First-principles data

1. ScFe₂Si₂ (I4/mmm), compare: elements: PBEsol GGA-PBEsol atomic volume 13.53 A^3/atom, PBEsol formation energy -0.683 eV atom⁻¹, highest PBEsol on-site magnetic moment 0.41 Bohr magnetons [experimental value: ScFe2Si2 (Pbcm): volume = 13.44 Å³/atom (diffraction)]
2. Ca2PF (Pmmn): r2SCAN magnetic moment per atom 0.00 μB/atom
3. double perovskite bismuth iron chromium oxide: r²SCAN+U bulk modulus 125 GPa
4. KAsO₂ (potassium arsenite) (Pbcm): PBE mass per unit volume 3.08 g/cm³, decomposition energy (negative if stable) -46 meV/atom, E_coh 4.06 eV atom⁻¹
5. RbSb(BF₄)F₃ (R3m): PBE mass per unit volume 2.84 g/cm³, decomposition energy (negative if stable) 34 meV/atom, E_coh 4.50 eV atom⁻¹
6. Fe₅Co₈Ga₃ (Pm-3m): r2SCAN ΔHf -0.25 eV atom⁻¹
7. NaLiCu2S2 (P-42m): HSE06 calculated minimum direct band gap 1.92 eV, mass per unit volume 3.74 g/cm³, decomposition energy (negative if stable) 125 meV/atom
8. Eu₂Ga₃Ge (P6/mmm): r2SCAN ΔHf -0.69 eV atom⁻¹
9. ScZr₂NbCo₂ (Fmm2): PBEsol magnetic moment per atom 0.00 μB/atom
10. NiF₃ (nickel trifluoride) (R-3), start: HSE06: DFT (HSE06) Eg (HSE06 starting point for G₀W₀) 2.41 eV
11. ilmenite NiMnO₃ (R-3): PBE+U ΔHf -1.54 eV atom⁻¹
12. Ca2Tb3Si3 (P63/mcm), no spin: r2SCAN ΔHf -0.66 eV atom⁻¹
13. Sr₂Pd₂Al (I4/mmm): r2SCAN magnetic moment per atom 0.00 μB/atom
14. ScRuRhSb (F-43m): r2SCAN bulk modulus 180 GPa
15. Mn₂TeO₆ (P-31m): PBE ΔHf -1.41 eV atom⁻¹
16. K₂CdSnS₄ (I-42m): HSEsol calculated E_gap 3.29 eV [experimental value: K2CdSnS4 (monoclinic): band gap = 2.2 eV]
17. Cs₃Ag₄Te₃Cl (P-6m2): r2SCAN magnetic moment per atom 0.00 μB/atom
18. CeTcFeB₆ (Imm2): r2SCAN mean atomic volume 9.5 A^3/atom
19. CoMnS2 (P63mc): r2SCAN ΔHf -0.79 eV atom⁻¹
20. PmMgAg₂ (Fm-3m): PBEsol mean atomic volume 21.4 A^3/atom
21. LiCdP7 (P321): r2SCAN mass per unit volume 2.22 g/cm³, E_coh 3.13 eV atom⁻¹
22. NaNbSe₂ (P-6m2): r²SCAN+rVV10 mass per unit volume 5.60 g/cm³, decomposition energy (negative if stable) 31 meV/atom, E_coh 4.50 eV atom⁻¹
23. Sr2BN2I (P63/mmc): r²SCAN+rVV10 mass per unit volume 4.09 g/cm³, decomposition energy (negative if stable) 16 meV/atom, E_coh 5.04 eV atom⁻¹ [experimental value: Sr2BN2I (monoclinic): density = 3.936 g/cm³ (calculated from X-ray cell)]
24. Ba₂NiReO₆ (Fm-3m): r2SCAN mass per unit volume 7.85 g/cm³, decomposition energy (negative if stable) 31 meV/atom, E_coh 5.64 eV atom⁻¹, Fermi-level density of states 0.50 per eV per atom